Computed values

ScInO3 (space group R32), +0.5% uniaxial strain along [1-100]; DFT-PBEsol; volume 12.2 Å³ per atom
orthorhombic CaSbI (space group Fmmm, orthorhombic); DFT-PBE; volume 34.1 Å³ per atom
trigonal ordered Cd0.5Zn0.5Se (space group P3m1, trigonal); DFT-PBE; volume 26.5 Å³ per atom
orthorhombic HfTaSiGe (space group Pmm2, orthorhombic), under 16 GPa pressure; DFT-PBE; volume 15.8 Å³ per atom
Ge7Si3 (space group R3m); DFT-PBEsol; volume 21.9 Å³ per atom
delta-AuSn (space group P63/mmc); PET-MAD-S 1.6 (machine-learned potential); volume 23.0 Å³ per atom [experiment: volume 22.35 Å³/atom (diffraction)]
AgZn2GaO4 (space group P2/m), +2.4% uniaxial strain along [001]; DFT-PBEsol; volume 11.3 Å³ per atom
WMoS2Se2 (space group P3m1), -1.2% biaxial strain in the (0001) plane; PBE+D3(BJ); volume 18.2 Å³ per atom
monoclinic ordered Sn0.5Si4.5C (space group Cm, monoclinic), uniaxial strain ε = -3% along [010]; PET-OMat-S (machine-learned potential); volume 17.2 Å³ per atom
GdAg2Zn9 (space group P63/mmc); PBE+U; volume 16.6 Å³ per atom
NaCl-type BeS; PET-OMAD-S+D3(BJ) (machine-learned potential); volume 11.8 Å³ per atom
orthorhombic LaHfNO2 (space group Pmma, orthorhombic), under 12 GPa pressure; DFT-PBEsol; volume 13.0 Å³ per atom
GeSi5N8 (space group Pm), -2.25% biaxial strain in the (100) plane; MACE-MPA-0 (machine-learned potential); volume 10.6 Å³ per atom
trigonal V2C (space group P-3m1, trigonal); DFT-PBEsol; volume 10.7 Å³ per atom [experiment: V2C (Pbcn): volume 10.99 Å³/atom (diffraction)]
cubic Lu2Ge2O7; DFT-PBEsol; volume 10.8 Å³ per atom [experiment: Lu2Ge2O7 (P41212): volume 12.57 Å³/atom (diffraction)]
Cd3In (space group R-3m); DFT-PBE; volume 23.8 Å³ per atom
orthorhombic CrTaNbC3 (space group Amm2, orthorhombic), ferromagnetically ordered; DFT-PBEsol; volume 10.3 Å³ per atom
monoclinic LaYTa2O8 (space group P2, monoclinic), (001) plane strained biaxially by +2.4%; DFT-PBE; volume 13.8 Å³ per atom
half-Heusler NbCoSn, (001) plane strained biaxially by -1.5%; PET-OMat-S+D3(BJ) (machine-learned potential); volume 16.9 Å³ per atom [experiment: unstrained NbCoSn (F-43m): volume 17.57 Å³/atom (diffraction)]
SnReS2Te2 (space group P-6m2); PBE+D3(BJ); volume 22.8 Å³ per atom
hexagonal WReS4 (space group P-6m2, hexagonal); rev-vdW-DF2; volume 17.8 Å³ per atom
LaCoAsO (space group P4/nmm), at 4 GPa; PET-OMat-S (machine-learned potential); volume 16.4 Å³ per atom
ReNiAs (space group F-43m); DFT-PBEsol; volume 14.7 Å³ per atom
trigonal CdHg3Zn2O6 (space group P3m1, trigonal); DFT-PBEsol; volume 15.0 Å³ per atom
trigonal CoAuCu2Sn4 (space group P3m1, trigonal), under 4.5 GPa pressure; DFT (LDA); volume 17.5 Å³ per atom
trigonal ordered Ge0.625Sn0.375 (space group P3m1, trigonal); PBE+D3; volume 28.3 Å³ per atom
cubic InS (space group Fm-3m, cubic); MACE-MPA-0 (machine-learned potential); volume 22.6 Å³ per atom [experiment: InS (Pnnm): volume 23.29 Å³/atom (diffraction)]
InAlP2 (space group P-4m2), +1% biaxial strain in the (001) plane; CHGNet 0.3.0+D3(BJ) (machine-learned potential); volume 22.3 Å³ per atom
monoclinic ordered Al0.5Ga0.5P0.5Sb0.5 (space group Pm, monoclinic); DFT (LDA); volume 23.7 Å³ per atom
B2 MgLi (space group Pm-3m); DFT-PBEsol; volume 19.9 Å³ per atom
WMoSi4 (space group C2/m); PET-OMat-S (machine-learned potential); volume 13.6 Å³ per atom
trigonal ordered Ba0.5Sr0.5PtAs (space group P-3m1, trigonal), uniaxial strain ε = -2% along [11-20]; DFT-PBEsol; volume 24.2 Å³ per atom